DFT results

With PET-OMat-S (machine-learned potential), we obtain for hafnium cobalt nickel silicide (HfCoNiSi₂) (space group I4̄m2) (ε_[110] = -1%, uniaxial) a volume of 13.4 Å³/atom.
With BLYP, we obtain for cubic trivanadium silicide a volume of 13.5 Å³/atom. In the lab, V3Si (Pm-3n) shows a volume of 13.15 Å³/atom (diffraction).
Calculations on NbN (space group Fm-3m) with PBE yield a volume of 11.0 Å³/atom. Experiment gives NbN (Fm-3m) a volume of 10.47 Å³/atom (diffraction).
Calculations on AsB₄N₃ (space group Pmm2) (-0.5% equibiaxial strain in (100)) with MACE-MPA-0 (machine-learned potential) yield a volume of 7.7 Å³/atom.